{"compound": "Sr2ZrRuO6", "space_group": "I4/m", "method": "DFT-PBE", "E_form [eV atom⁻¹]": -2.55}
{"compound": "BaSrTi2O6", "space_group": "I4mm", "method": "r²SCANh", "theoretical Eg (direct) [eV]": 3.077, "experiment": "BaSrTi2O6 (alloy, Pm-3m): smallest direct gap 3.96 eV (film, optical transmittance)"}
{"compound": "Mg3FeB8", "space_group": "Cmmm", "system": "ε_biax = +1.5% in the (001) plane, all other strains zero", "method": "DFT (r2SCAN)", "magnetic moment per atom [Bohr magnetons per atom]": 0.25}
{"compound": "Li2PbSnS5", "space_group": "P3m1", "method": "rSCAN", "N(E) within ~0.2 eV of EF [states/eV per atom]": 0.248}
{"compound": "In3Ga5Se8", "system": "two-dimensional crystal, +2% equibiaxial in-plane strain", "method": "HSE06@PBE", "theoretical E_gap [eV]": 2.31}
{"compound": "Fe2Co3Ni3", "space_group": "P4mm", "system": "ε_biax = +3% in the (001) plane, all other strains zero", "method": "EAM (force field)", "strain energy [meV/atom]": 19.35, "mean in-plane stress (negative in compression) [GPa]": 8.448}
{"compound": "InP", "method": "PBE+D3", "average volume per atom [A^3/atom]": 25.8, "experiment": "volume 25.41 Å³/atom (diffraction)"}
{"compound": "In3ScO6", "space_group": "R3", "method": "hybrid DFT (HSE06)", "theoretical E_gap [eV]": 3.46}
{"compound": "CoBr2", "system": "two-dimensional crystal, uniaxial strain of +1.6% parallel to the shortest primitive vector", "method": "optB88-vdW", "magnetic moment per atom [Bohr magnetons per atom]": 0.98}
{"compound": "PtMg2", "space_group": "Fm-3m", "method": "DFT-PBEsol", "E_form [eV atom⁻¹]": -0.55, "experiment": "PtMg2 (I4/mcm): formation enthalpy -196 kJ/mol (at 298 K, by solution calorimetry)"}
{"compound": "Sb2AlAs3", "space_group": "P3m1", "method": "DFT-PBE", "crystallographic density Dx [g/cc]": 4.276, "average nearest-neighbor distance [Å]": 2.601, "a-axis lattice constant [Å]": 3.984, "c [Å]": 13.99, "avg. NN distance at the Sb site (4 neighbors) [Å]": 3.013}
{"compound": "Cs2IBr", "space_group": "Fm-3m", "system": "(001) in-plane biaxial strain of -0.8%", "method": "DFT-PBEsol", "crystallographic density Dx [g/cc]": 4.677, "average nearest-neighbor distance [Å]": 3.792, "distance from iodine to the closest atom in its first coordination shell [Å]": 3.792, "longest I–X distance (X = first-shell neighbor) [Å]": 3.792, "relative change in the (001) interplanar spacing [%]": 0.461}
{"compound": "wurtzite GaN", "space_group": "P63mc", "method": "GW (G0W0@PBE)", "theoretical Eg (direct) [eV]": 2.620, "experiment": "band gap 3.44 eV (direct)"}
{"compound": "In3Ga5N8", "space_group": "P3m1", "method": "DFT-PBE", "theoretical Eg (direct) [eV]": 0.213}
{"compound": "InBSb2", "space_group": "P3m1", "method": "PET-OMat-S (machine-learned potential)", "E_form [eV atom⁻¹]": 0.42}
{"compound": "SnSi3", "space_group": "Fmm2", "system": "-0.75% biaxial strain in the (010) plane", "method": "DFT-PBEsol", "strain energy [meV/atom]": 1.192, "mean in-plane stress (negative in compression) [GPa]": -0.992}
{"compound": "Lu3Co3Ga8", "space_group": "Immm", "method": "DFT-PBE", "magnetic moment per atom [Bohr magnetons per atom]": 0.00}
{"compound": "WS3", "space_group": "Imma", "system": "(010) in-plane biaxial strain of +2%", "method": "GFN1-xTB (tight binding)", "N(E) within ~0.2 eV of EF [states/eV per atom]": 0.551, "strain energy [meV/atom]": 9.155, "mean in-plane stress (negative in compression) [GPa]": 3.328}
{"compound": "rock-salt TiC", "space_group": "Fm-3m", "method": "revPBE", "N(E) within ~0.2 eV of EF [states/eV per atom]": 0.151, "average Fermi velocity [10⁵ m/s]": 5.671, "Voigt–Reuss–Hill shear modulus [GPa]": 173.3, "VRH-averaged elastic modulus E [GPa]": 420.3, "elastic stiffness c11 [GPa]": 494.4, "elastic stiffness c12 [GPa]": 118.0, "experiment": "shear modulus 182 GPa (isotropic average of measured elastic constants), Young's modulus 448 GPa (cubic), C11 514.5 GPa, C12 113 GPa (cubic, single crystal, 298 K)"}
{"compound": "Mg2AgCd", "space_group": "Fm-3m", "method": "SCAN", "N(E) within ~0.2 eV of EF [states/eV per atom]": 0.251, "average Fermi velocity [10⁵ m/s]": 13.39}
{"compound": "Ag2ZnSiH8", "space_group": "P3m1", "method": "PBE+D3(BJ)", "E_form [eV atom⁻¹]": 0.42}
{"compound": "Mo6CoIr", "space_group": "Pm-3", "system": "(111) in-plane biaxial strain of -0.75%", "method": "DFT-PBE", "a-axis lattice constant [Å]": 4.933, "crystallographic density Dx [g/cc]": 11.44, "average nearest-neighbor distance [Å]": 2.509, "distance from iridium to the closest atom in its first coordination shell [Å]": 2.758, "longest Ir–X distance (X = first-shell neighbor) [Å]": 2.775, "relative change in the (111) interplanar spacing [%]": 0.842}
{"compound": "Pd8PI", "space_group": "P-4", "method": "DFT (r2SCAN)", "theoretical E_gap [eV]": 0.00}
{"compound": "zircon-type LuPO4", "space_group": "I41/amd", "system": "at 5 GPa", "method": "DFT-PBEsol", "theoretical Eg (direct) [eV]": 6.170, "experiment": "LuPO4 (I41/amd) at ambient pressure: optical gap 8.6 eV (host exciton creation energy)"}